DFT results

| Formula | Space group | Case | Functional | Remark | Result | experiment |
|---|---|---|---|---|---|---|
| GaN, layered hexagonal, buckling suppressed by constraint, La dopant on 33.3% of cation sites | - | in-plane lattice fixed to that of wurtzite (0001) at +2% biaxial strain, one Ga32La16N48 special quasirandom structure | r2SCAN+rVV10 | not checked against measurements | lattice parameter a 3.500 Å; cell length c 5.618 Å | - |
| Mg/O co-substituted wurtzite Al0.67Sc0.33N (4.17% of cation sites Mg, 4.17% of anion sites O) | - | 0 GPa, Al30Sc16Mg2N46O2 quasirandom supercell, single configuration | r2SCAN meta-GGA | not checked against measurements | lattice parameter a 3.280 Å; cell length c 4.983 Å | - |
| LiPdIn2 | Fm-3m, #225 | - | r2SCAN meta-GGA | - | lattice parameter a 6.5544 Å | - |
| wz-GaN | - | σ_ij = 0 for all components | DFT-LDA | - | lattice parameter a 3.153 Å; cell length c 5.141 Å | - |
| polar o-ZrO2 co-doped on the cation sublattice with Sc (12.5%) and Nb (12.5%) | - | 0 GPa, Zr24Sc4Nb4O64 quasirandom supercell, single configuration | HSE06 hybrid DFT | not checked against measurements | lattice parameter a 5.255 Å; unit-cell dimension along the b axis 5.024 Å; cell length c 5.059 Å | - |
| CaRh6As4 | P-6m2, #187 | - | r2SCAN meta-GGA | - | lattice parameter a 7.227 Å; cell length c 3.774 Å | a = 7.201, c = 3.755 Å (diffraction) |
| SrAu2Ga2 | P4/nmm, #129 | - | r2SCAN meta-GGA | - | lattice parameter a 4.503 Å; cell length c 10.535 Å | - |
| zincblende AlN with 8.33% of the cations replaced by Be and 8.33% of the anions by O | - | 0 GPa, Al44Be4N44O4 quasirandom supercell, single configuration | r2SCAN+rVV10 | not checked against measurements | lattice parameter a 4.337 Å | - |